As measured, unstrained NiO4W (P2/c) has a volume of 10.65 Å³/atom (diffraction). At the DFT-HSE06 level, wolframite NiO4W ((001)-plane biaxial strain: -1%) (remark: not the ground state) shows a volume of 11 Å³ per atom.
According to DFT-r2SCAN, Sn4SiGe3 [R3m] has a lattice constant a of 4.308 Å, a lattice constant c of 42.55 Å, a density of 5.250 g/cm³ and a mean distance to the nearest neighbour of 2.591 Å.
At the rigid-ion Morse (force field) level, Li2O [Fm-3m, no. 225] (ε = +1% along [001], all other strain components zero) shows an energy relative to the unstrained cell of 0.453 meV/atom and a uniaxial stress, positive in tension of 1.758 GPa.
At the DFT-PBEsol level, Cs4Pt2S2SeTe [Cm, no. 8] (remark: doubtful) shows a static permittivity of 11.
According to DFT-r2SCAN, AgCdSbO4 [I-4] (remark: doubtful: two programs disagree under PBEsol) has a density of 5.412 g/cm³, a lattice constant a of 5.875 Å and a lattice constant c of 7.219 Å.
Experiment gives unstrained Al2Se4Zn (I-4) a volume of 23.58 Å³/atom (diffraction). According to PBEsol+U, Al2Se4Zn [I-42m, no. 121] ((110)-plane biaxial strain: -2%) has a volume of 23 Å³ per atom.
At the DFT-r2SCAN level, ordered BeS0.5Se0.5 [I-42d, no. 122] (under 12 GPa) shows a volume of 14 Å³ per atom.
At the DFT (LDA) level, MgMo2Se4 [Fd-3m, no. 227] (remark: not the ground state; doubtful: it includes the strain energy of another functional's geometry) shows an energy of formation of -0.3 eV per atom.